DFT results

HSE predicts that orthorhombic Au4Ti (Pnma) (+0.75% (001) biaxial strain) has a density of states within about 0.4 eV of the Fermi level of 0.312 states/eV per atom, an energy relative to the unstrained cell of 1.520 meV/atom and a mean in-plane stress, positive in tension of 1.915 GPa. HSE predicts that cubic MoHfSr2O6 (Fm-3m) (same cell size and shape as Ba2HfMoO6) has a net moment of 0.20 μB per atom. GGA-PBEsol gives trigonal PdMn5 (P-3m1) (remark: doubtful) an energy of formation of 0.09 eV per atom. HSE predicts that rhombohedral Zn2Cd2SSe3 (R3m) has a calculated smallest direct gap of 1.620 eV. HSE12 gives tetragonal CSe2 (P42/mnm) a mean electron mass of 1.21 electron masses. GGA-PBEsol gives BaCa3Ge4O12 (Pm) (-3.6% biaxial strain in the (100) plane, other dimensions held) a mean in-plane stress, positive in tension of -18.04 GPa. r²SCAN+rVV10 gives Ru a volume of 13.5 Å³ per atom. In experiments on Ru (P63/mmc), the volume is 13.55 Å³/atom (diffraction). r²SCAN+rVV10 predicts that rhombohedral SnCrCs4Br12 (R-3m) (remark: doubtful: it includes the strain energy of another functional's geometry) has an energy of formation of -1.63 eV per atom.